Calculated properties

hexagonal HfZrB4 (space group P6/mmm) by PBEsol (remark: doubtful: two programs disagree under PBEsol) -> phonon-induced electrical resistivity in the c direction at 300 K 5.990 μΩ cm
2H-SiC (space group P63mc), +0.8% uniaxial strain along [1-100] by EDIP (force field) -> strain energy 0.788 meV per atom, uniaxial stress (+ tensile, − compressive) 3.046 GPa
cubic LaAlF6 (space group Fm-3m) by TM -> E_form -3.86 eV/atom
trigonal MoTaC2 (space group P3m1) by MS1 -> mean atomic volume 12.5 Å³/atom
orthorhombic BeMg3Se2Te2 (space group Pmm2) by SevenNet-l3i5 (machine-learned potential) (remark: without LO-TO splitting) -> top zone-centre optical mode 399 cm^-1
AgSO4 (space group P-1) by TM -> average DOS within approximately ±0.4 eV of the Fermi level 0.320 states/eV per atom
GaAlB2As4 (space group Amm2) by MACE-MPA-0+D3(BJ) (machine-learned potential) -> bulk modulus 81 GPa
MgCd2Zn2S5 (space group Imm2), -0.5% biaxial strain in the (001) plane by r2SCAN -> mean atomic volume 22.3 Å³/atom
Mg2NiAg (space group P4/mmm) by PBEsol+SOC -> average DOS within approximately ±0.2 eV of the Fermi level 0.464 states/eV per atom
cubic NbNi5 (space group F-43m) by HSE06 -> bulk modulus 230 GPa
cubic Y3GaN (space group Pm-3m), +1.6% [001] uniaxial strain, lateral dimensions fixed by LDA -> calculated VBM–CBM gap 0.00 eV
HfTaPt10 (space group C2/m), -3% biaxial strain in the (001) plane by HSE06 -> mean atomic volume 15.3 Å³/atom
SrP3 (space group C2/m) by N12 -> mean atomic volume 21.5 Å³/atom
ScTi2B6 (space group P6/mmm), on the lattice of ScV2B6 by PBEsol -> phonon-limited in-plane resistivity ρab at 300 K 4.434 μΩ cm, phonon-induced electrical resistivity in the c direction at 300 K 5.778 μΩ cm, electron-phonon coupling constant λ 0.177, electron MFP at 300 K 27.74 nm
Rb2InBiI6 (space group R-3), on the lattice of Cs2InBiI6 by r2SCAN (remark: without LO-TO splitting) -> top zone-centre optical mode 108 cm^-1
rhombohedral Ti2PtNiGe2 (space group R3m), +2% [0001] uniaxial strain, lateral dimensions fixed by PBEsol -> lowest optical phonon frequency at Γ (imaginary shown as negative) 109.0 cm^-1
monoclinic Rb2CaSnO4 (space group P2/m) by r2SCAN+D3(BJ) -> highest Γ-point phonon frequency of the simulation cell 528.7 cm^-1
trigonal Cs2ZrF6 (cesium hexafluorozirconate) (space group P-3m1) by HSE06 -> calculated VBM–CBM gap 9.15 eV
tetragonal Ga5NP4 (space group I-4) by PBEsol -> E_form -0.38 eV/atom
orthorhombic MgZn2Te3 (space group Cmc2_1) by SevenNet-l3i5 (machine-learned potential) -> mean atomic volume 31.3 Å³/atom
orthorhombic BaGa2SeSTe2 (space group Ama2) by PBEsol+D3(BJ) (remark: doubtful: it includes the strain energy of another functional's geometry) -> E_form -0.90 eV/atom
trigonal BeZn3Te4 (space group P3m1) by PBEsol -> mean atomic volume 26.4 Å³/atom
Ca2VNi2 (space group C2/m) by r2SCAN -> isotropic aggregate VP 4.796 km s⁻¹, S-wave velocity of the polycrystalline material 2.411 km s⁻¹, θD from the mean sound velocity 297.7 K
trigonal SrPb2S3 (space group P-3m1) by PBE0-1/3 -> calculated direct gap Eg,dir 2.674 eV
tetragonal V8Ir (space group I4/mmm) by r2SCAN -> mean atomic volume 13.2 Å³/atom
trigonal Ca3Bi2 (calcium bismuthide) (space group P-3m1) by PBEsol -> lowest optical phonon frequency at Γ (imaginary shown as negative) 60.21 cm^-1
hexagonal TaMoRu3Ir3 (space group P-6m2) by r2SCAN+D3(BJ) -> mean atomic volume 14.2 Å³/atom
hexagonal AgNiP (space group P-6m2) by LDA -> E_form -0.05 eV/atom
YNbO4 (space group I41/amd), +3% shear strain between [100] and [001] by PBEsol -> static relative permittivity 13.1
orthorhombic Mn2SiSe4 (space group Cmmm) by optB86b-vdW+SOC -> average DOS within approximately ±0.2 eV of the Fermi level 0.247 states/eV per atom, maximum atom-resolved spin moment 4.001 μB, maximum absolute m_orb over all atomic sites 0.023 μB
CO2 (space group C2) by HISS -> mean atomic volume 8.9 Å³/atom [measured: CO2 (Pa-3): volume 14.82 Å³/atom (150 K, diffraction)]
cubic BaSrIn2O6 (space group Fm-3m) by r2SCAN (remark: doubtful: the cell and its end members may not have kept one structure) -> excess enthalpy over a mechanical mixture of Pm-3m BaInO3 and Pm-3m SrInO3 3.824 meV per atom